First-principles data

CuCo₂Ni (R3̄m, No. 166) by EAM (force field) → G_Hill 67.85 GPa, Young's modulus (Voigt–Reuss–Hill average) 178.4 GPa, stiffness matrix element C11 280.3 GPa, stiffness matrix element C12 116.2 GPa, stiffness matrix element C13 89.47 GPa, stiffness matrix element C33 295.6 GPa
Ti₄C₃N (R3̄m, No. 166) by DFT-PBEsol → volume per atom 9.8 A^3/atom
IrCo3GeSi3 (R3), at 4.5 GPa by DFT-PBEsol → relative volume variation -1.809 %
Ge₂Ga₂Te₅ (P3̄m1, No. 164), (0001) plane strained biaxially by +2.4% by WC (remark: doubtful) → density of electronic states g(E) within roughly 0.2 eV on either side of the Fermi level 0.388 states/eV per atom
2H-SnS₂ (P3̄m1, No. 164), -1% [112̄0] uniaxial strain by SevenNet-l3i5+D3(BJ) (machine-learned potential) → energy relative to the unstrained structure 0.710 meV per atom, uniaxial stress (+ tensile, − compressive) -1.024 GPa
AgInOS (P3m1, No. 156) by DFT-PBEsol → density of electronic states g(E) within roughly 0.2 eV on either side of the Fermi level 0.393 states/eV per atom, ⟨vF⟩ 2.931 10⁵ m/s
Hg₂AsBr (R3m, No. 160) by DFT-PBE → volume per atom 34.2 A^3/atom
TiWCo₆ (P4/mmm, No. 123) by EAM (force field) → G_Hill 46.70 GPa, Young's modulus (Voigt–Reuss–Hill average) 128.3 GPa, stiffness matrix element C11 283.5 GPa, stiffness matrix element C12 74.21 GPa, stiffness matrix element C13 162.2 GPa, stiffness matrix element C33 173.1 GPa
MnSe (R3̄m, No. 166), 4 GPa by DFT-PBE → relative volume variation -5.228 %
BP (P6₃/mmc, No. 194) by GFN1-xTB (tight binding) → stiffness matrix element C33 23.44 GPa, stiffness matrix element C44 2.49 GPa, ν (Hill average) 0.282; vs measured: BP (F-43m): Poisson's ratio = 0.19
Sc₂Ge₂Te₅ (P3̄m1, No. 164), (0001) plane strained biaxially by -1.2% by rev-vdW-DF2 → (0001) out-of-plane strain 0.843 %
ZrTe2 (P-3m1) by LDA (VWN) → density of electronic states g(E) within roughly 0.2 eV on either side of the Fermi level 0.343 states/eV per atom, ⟨vF⟩ 5.347 10⁵ m/s
WRuSi (P6̄2m, No. 189) by DFT-PBEsol → volume per atom 13.8 A^3/atom
KBe₂BO₃F₂ (R32, No. 155) by DFT-PBEsol → conduction-band effective mass 0.58 m_e
Heusler FeCo₂In, -2% [111] uniaxial strain by PET-OMat-S (machine-learned potential) → volume per atom 13.2 A^3/atom; vs measured: unstrained FeCo2In (Fm-3m): volume = 11.67 Å³/atom (diffraction)
CdMgAuSn (F4̄3m, No. 216) by LDA (VWN) → theoretical band gap Eg 0.00 eV
BaCa₂Sb₂ (P3̄m1, No. 164) by DFT (LDA) → direction-averaged hole mass mh (harmonic mean) 0.495 m_e, G_Hill 18.41 GPa, Young's modulus (Voigt–Reuss–Hill average) 46.95 GPa, stiffness matrix element C11 59.78 GPa, stiffness matrix element C12 27.90 GPa
Co₂SSe (P4mm, No. 99) by PET-OMat-S (machine-learned potential) (remark: doubtful: it includes the strain energy of another functional's geometry) → formation energy per atom -0.35 eV/atom
Sn₂SSe₃ (C2/m, No. 12), (100) plane strained biaxially by +2% by HSE06@PBE → theoretical lowest direct band-gap energy E_dir 0.978 eV
Ge3Si2C3 (P3m1) by DFT-PBEsol → density of electronic states g(E) within roughly 0.2 eV on either side of the Fermi level 0.201 states/eV per atom
CoCu (Cmmm, No. 65) by SevenNet-l3i5 (machine-learned potential) (remark: without LO-TO splitting) → ω_max(Γ) 274 cm-1
HfZrO₄ (C2/m, No. 12) by DFT-PBE → smallest separation between any zirconium atom and another atom 2.207 Å
Sn₂CGe (P6₃mc, No. 186) by optB86b-vdW → density of electronic states g(E) within roughly 0.2 eV on either side of the Fermi level 0.219 states/eV per atom
LaPdSb2 (P4/nmm) by DFT-r2SCAN (remark: doubtful: it includes the strain energy of another functional's geometry) → formation energy per atom -0.98 eV/atom